Calculated properties

Task: estimate the GW (G0W0 from PBEsol) result for zirconium orthosilicate (ZrSiO4) (space group P-4m2).
Answer: calculated minimum direct band gap 3.739 eV

Task: estimate the HSE06@PBE result for ordered W0.5Mo0.5Se0.5Te1.5 (space group P3m1) (-3% (0001) biaxial strain).
Answer: calculated minimum direct band gap 1.419 eV

Q: What does r²SCAN give for Li2AlBZrO6 (space group R3m)?
A: The calculated minimum direct band gap is 3.584 eV.

Q: What does PW91 give for SnSi3Ge4 (space group Amm2) (at 3 GPa) (remark: doubtful: the gap is so narrow that the bands may be crossed or inverted)?
A: The calculated minimum direct band gap is 0.111 eV.

Q: What does WC give for tungsten trisulphide (WS3) (space group P4/ncc)?
A: The calculated minimum direct band gap is 0.938 eV.

Q: What does HSE06@PBE give for Ge2SiN4 (space group I-42d) (-3.6% (001) biaxial strain)?
A: The calculated minimum direct band gap is 4.446 eV.

Task: estimate the PBE result for a sheet of BiSbSe3 (+1.5% biaxial strain in its plane).
Answer: calculated minimum direct band gap 1.024 eV

Task: estimate the HSE06@PBE result for Ca2SeSO6 (space group Pmn2_1).
Answer: calculated minimum direct band gap 5.954 eV

Q: What does r²SCAN give for KLaTi2O6 (space group I-42m) (+2% axial strain in the [001] direction)?
A: The calculated minimum direct band gap is 2.550 eV.

Task: estimate the PBEsol result for ordered AlP0.5As0.25Sb0.25 (space group Pmm2).
Answer: calculated minimum direct band gap 0.599 eV

Task: estimate the PBE0@PBE result for AuLi5Cl6 (space group R3) (+2.4% axial strain in the [0001] direction).
Answer: calculated minimum direct band gap 4.839 eV

Task: estimate the PBE result for ordered W0.5Mo0.5Se2 (space group P-6m2) (in the unit cell of WMoS4).
Answer: calculated minimum direct band gap 1.301 eV
In the lab, unstrained W0.5Mo0.5Se2 (alloy, P63/mmc) shows a smallest direct gap of 1.56 eV (optical absorption at room temperature).